DFT results

r²SCAN+rVV10 gives tetragonal CsAuI3 perovskite (I4/mmm) a volume of 40.5 Å³ per atom. Experiment gives it a volume of 41.49 Å³/atom (297 K, diffraction).
r²SCAN predicts that LiAlCl4 (P21/c, no. 14) has a volume of 24.6 Å³ per atom. As measured, LiAlCl4 (P21/c) has a volume of 24.63 Å³/atom (diffraction).
r²SCAN+rVV10 gives In4Se3S2 (C2/m, no. 12) a volume of 24.4 Å³ per atom.
r²SCAN+rVV10 gives Cu2HgSiTe3S (Cm) a volume of 25.2 Å³ per atom.
r²SCAN+U predicts that La3CoO6 (Cmc21, no. 36) has a volume of 15.8 Å³ per atom.
r²SCAN gives BaSr2RuO5 (Immm, no. 71) a volume of 15.2 Å³ per atom.
r²SCAN predicts that Sr3BN3 (P4/mmm, no. 123) has a volume of 17.6 Å³ per atom.
r²SCAN+rVV10 gives Ag2ZnSnTeS3 (Cm) a volume of 24.4 Å³ per atom.
r²SCAN predicts that Sr5(BO3)3Br (C2221, no. 20) has a volume of 15.0 Å³ per atom. Experimentally, it has a volume of 14.71 Å³/atom (diffraction).
r²SCAN predicts that KPrF4 (Pnma, no. 62) has a volume of 15.4 Å³ per atom. Experimentally, it has a volume of 15.40 Å³/atom (293 K, diffraction).
r²SCAN predicts that Sr3GdRhO6 (R-3c, no. 167) has a volume of 14.4 Å³ per atom.
r²SCAN+rVV10 gives BiS (P-3m1, no. 164) a volume of 27.6 Å³ per atom.
r²SCAN gives Cu2ZnSiTe2Se2 (Fmm2) a volume of 23.8 Å³ per atom.
r²SCAN+U predicts that NiScTeO6 (P42nm) has a volume of 11.1 Å³ per atom.
r²SCAN+rVV10 predicts that Mn2TiS6 (P-3m1, no. 164) has a volume of 18.6 Å³ per atom.
r²SCAN gives Zr3SnO8 (I-42m, no. 121) a volume of 11.4 Å³ per atom.
r²SCAN+rVV10 predicts that beta-TeO2 (Pbca, no. 61) has a volume of 15.3 Å³ per atom. Experimentally, it has a volume of 15.36 Å³/atom (diffraction).
r²SCAN gives CaMgO2 (Pmmn) a volume of 11.6 Å³ per atom.
r²SCAN+rVV10 predicts that Sr3Ge2P4 (P21/c, no. 14) has a volume of 25.2 Å³ per atom. Experiment gives Sr3Ge2P4 (P21/c) a volume of 25.29 Å³/atom (diffraction).
r²SCAN gives Pb4IF7 (Cmcm, no. 63) a volume of 19.1 Å³ per atom.
r²SCAN predicts that LaS2 (Pnma, no. 62) has a volume of 23.3 Å³ per atom. Experiment gives it a volume of 22.93 Å³/atom (diffraction).
r²SCAN+U predicts that Ni(VO)2(PO4)2 (P21/c, no. 14) has a volume of 11.3 Å³ per atom.
r²SCAN predicts that Ba3TaO6 (C2/m, no. 12) has a volume of 17.5 Å³ per atom.
r²SCAN+rVV10 gives LaI3 (Cmcm, no. 63) a volume of 39.0 Å³ per atom.
r²SCAN+U gives SrMoO3 (C2/m, no. 12) a volume of 12.8 Å³ per atom.
r²SCAN+rVV10 predicts that CsCeCuS3 (Cmcm) has a volume of 26.3 Å³ per atom.
r²SCAN predicts that SmPdAs (P63mc, no. 186) has a volume of 20.8 Å³ per atom.
r²SCAN predicts that La3AlVS7 (P63, no. 173) has a volume of 23.0 Å³ per atom.
r²SCAN+rVV10 predicts that CsEuBr3 (Pnma) has a volume of 39.1 Å³ per atom. As measured, it has a volume of 40.32 Å³/atom (299 K, diffraction).
r²SCAN+U predicts that Ti9O17 (P-1) has a volume of 10.6 Å³ per atom. In the lab, it shows a volume of 10.53 Å³/atom (diffraction).
r²SCAN+rVV10 gives AgAlP2Se6 (C2, no. 5) a volume of 23.6 Å³ per atom.
r²SCAN+rVV10 predicts that SeOF2 (P21, no. 4) has a volume of 13.5 Å³ per atom. As measured, SeOF2 (Pca21) has a volume of 16.44 Å³/atom (diffraction).